With hybrid DFT (HSE06), we obtain for monoclinic CrRh<sub>3</sub>O<sub>6</sub> (space group P2<sub>1</sub>/c) a cell volume per atom of 10.2 Å³/atom.

Calculations on orthorhombic Ba<sub>3</sub>La<sub>2</sub>Sb<sub>4</sub> (space group Pnma) with DFT (r2SCAN) yield a ρ of 5.21 g cm⁻³, an energy relative to competing phases of 114 meV atom⁻¹ and an E<sub>coh</sub> per atom of 4.00 eV per atom.

With DFT (r2SCAN), we obtain for cubic SrTa<sub>2</sub>H<sub>6</sub> (space group Fd-3m) a ρ of 8.43 g cm⁻³, an energy relative to competing phases of 20 meV atom⁻¹, an E<sub>coh</sub> per atom of 3.87 eV per atom and a total density of states (TDOS) at E<sub>F</sub> of 0.28 per eV per atom.

Calculations on ScIn5S4 (space group P2/m) with r2SCAN+rVV10 yield a cell volume per atom of 25.6 Å³/atom.

Calculations on LiCuVO4 (space group Imma) with DFT (r2SCAN) yield an energy lowering from the most stable collinear to a spiral spin structure of 0.5 meV per magnetic atom.

Calculations on monoclinic Hf<sub>2</sub>TeO<sub>6</sub> (space group P2<sub>1</sub>/c) with r2SCAN+rVV10 yield a formation enthalpy of -2.90 eV per atom.

With hybrid DFT (HSE06), we obtain for fresnoite-type K<sub>2</sub>V<sub>3</sub>O<sub>8</sub> a magnetic moment of 0.08 Bohr magnetons per atom.

Calculations on K2LiCr3H12 (space group Pmna) with DFT (r2SCAN) yield a formation enthalpy of -0.19 eV per atom.

Calculations on ZrO(NO3)2 (space group Pna21) with r2SCAN+rVV10 yield a magnetic moment of 0.00 Bohr magnetons per atom.

Calculations on monoclinic PtIn<sub>2</sub>GeS<sub>5</sub> (space group C2/m) with r2SCAN+rVV10 yield a cell volume per atom of 20.9 Å³/atom.

Calculations on tetragonal Ta<sub>2</sub>B (space group I4/mcm) with DFT (r2SCAN) yield a cell volume per atom of 13.6 Å³/atom. When it is measured, the volume is 13.56 Å³/atom (diffraction).

With DFT (r2SCAN), we obtain for tetragonal Na<sub>2</sub>HgZnBr<sub>4</sub> (space group I-42m) a magnetic moment of 0.00 Bohr magnetons per atom.

With r2SCAN+rVV10, we obtain for tetragonal CuMgNiCoSe<sub>4</sub> (space group P4/nmm) a highest magnetic moment on any atom of 2.29 μB, a spontaneous magnetization of 0.00 T, an absolute spin polarisation at the Fermi level of 0.00 % and an E(lowest non-FM order) − E(FM) of -95 meV per magnetic atom.

With G₀W₀@r2SCAN, we obtain for orthorhombic ScAl<sub>3</sub>C<sub>3</sub> (space group Pnma) (start: r²SCAN) a lowest direct QP gap from one-shot GW starting from r2SCAN of 1.16 eV and a ΔE<sub>g</sub> (direct minus fundamental, G0W0 from r²SCAN) of 0.10 eV.

With DFT (r2SCAN), we obtain for tetragonal VO<sub>2</sub> (space group I-4m2) a highest magnetic moment on any atom of 0.76 μB, a spontaneous magnetization of 0.00 T, an absolute spin polarisation at the Fermi level of 0.00 % and an E(lowest non-FM order) − E(FM) of -15 meV per magnetic atom.

Calculations on monoclinic SrTi<sub>2</sub>H<sub>6</sub> (space group P2<sub>1</sub>/c) with DFT (r2SCAN) yield a magnetic moment of 0.00 Bohr magnetons per atom.

With r2SCAN+U, we obtain for tetragonal NbMoO<sub>4</sub> (space group I4<sub>1</sub>md) a ρ of 5.82 g cm⁻³.

Calculations on orthorhombic ZnMo<sub>2</sub>O<sub>5</sub> (space group Immm) with DFT (r2SCAN) yield a highest magnetic moment on any atom of 0.41 μB, a spontaneous magnetization of 0.00 T, an absolute spin polarisation at the Fermi level of 0.00 % and an E(lowest non-FM order) − E(FM) of -30 meV per magnetic atom.

Calculations on Zr2TiMo4Se14 (space group P312) (start: HSE06) with GW (G₀W₀@HSE06) yield a computed band gap E<sub>g</sub> of 0.71 eV.

Calculations on orthorhombic Ti<sub>2</sub>GeO<sub>2</sub> (space group Cmcm) with DFT (r2SCAN) yield a formation enthalpy of -2.10 eV per atom.

Calculations on orthorhombic Zn<sub>3</sub>Cr<sub>2</sub>O<sub>8</sub> (space group Cmce) with r2SCAN+U yield a ρ of 5.02 g cm⁻³, an energy relative to competing phases of 108 meV atom⁻¹ and a total density of states (TDOS) at E<sub>F</sub> of 0.08 per eV per atom.

Calculations on BiSbF (space group C2/m) with r2SCAN+rVV10 yield a formation enthalpy of -1.15 eV per atom.

With DFT (r2SCAN), we obtain for monoclinic TcNi<sub>2</sub>B<sub>2</sub> (100) (space group C2/m) (spin-unpolarized) a surface energy of 2.58 J m-2.

Calculations on Ga6AlAs7 (space group R3) (light: sun, lifetime: 1, gap: HSE06, bands: hse06) with a photovoltaic cell's simulation (drift-diffusion, with HSE06's gap and carriers and r2SCAN's spectrum) yield a power conversion efficiency (PCE) under sunlight of 19.6 %, a Voc (solar illumination) of 0.85 V, a short-circuit current per unit incident power under solar illumination of 288 mA/W and a FF (solar illumination) of 80 %.